| formula | symmetry | method | remark | mean atomic volume [Å3/atom] | measured |
|---|---|---|---|---|---|
| AgHgS | C2/m, monoclinic | MACE-MPA-0 (machine-learned potential) | doubtful: it relaxed to a cell whose proportions differ from the given one's by over 8% | 26.4 | - |
| Ta5Ti6NbAl12 | I4/mmm, tetragonal | PBEsol | - | 16.1 | - |
| Zr2B | C2/m, monoclinic | HSE06 | - | 16.9 | - |
| TiNb2 | I4/mmm | MACE-MPA-0 (machine-learned potential) | - | 18.1 | - |
| Ni4Au3Al | Fmmm, orthorhombic | PET-OMat-S (machine-learned potential) | - | 13.7 | - |
| ScIn3AlN5 | Imm2, orthorhombic | r2SCAN | - | 14.2 | - |
| Mg5La6Ag | Cmmm, orthorhombic | PBEsol | - | 29.2 | - |
| Fe4Pt3Co | P-1, triclinic | PBEsol | - | 12.8 | - |
| Ga3BNP3 | Cm | vdW-DF2 | - | 16.9 | - |
| ordered GaP0.5As0.5 | Pmc21, orthorhombic | r2SCAN | - | 21.4 | - |
| CsCl-type nickel monoaluminide | - | r²SCAN+rVV10 | - | 11.7 | volume 11.96 Å³/atom (diffraction) |
| Sc6Sb5Se | C2/m, monoclinic | PBEsol | - | 23.6 | - |
| RhBiS | P213, cubic | HSE06 | - | 19.2 | - |
| NbAu5 | P2/m, monoclinic | optPBE-vdW | - | 18.3 | - |
| Cs5AuAs2 | R-3m, rhombohedral | r2SCAN | - | 40.2 | - |
| Ca2PtO4 | Pbam, orthorhombic | r2SCAN | - | 12.5 | - |
| Ca3MgIn4 | P4/mmm, tetragonal | PBEsol | - | 26.0 | - |
| Hf2TaIr5 | Pbam, orthorhombic | PBEsol | - | 15.9 | - |
| ZrRhPdAl | I-4m2, tetragonal | PET-OMat-S (machine-learned potential) | - | 16.3 | - |
| Be3HgTe4 | P-43m | r²SCAN+rVV10 | - | 25.3 | - |
| Ba2ZnAl | R3m, rhombohedral | r²SCAN+SOC | - | 41.2 | - |
| Li3UO4 | I4/mmm, tetragonal | MACE-MPA-0 (machine-learned potential) | - | 10.8 | - |
| YSc4AlN6 | P3m1, trigonal | HSE06 | - | 11.3 | - |
| BaSrPt2Al12 | I4/mmm, tetragonal | PBEsol | - | 20.1 | - |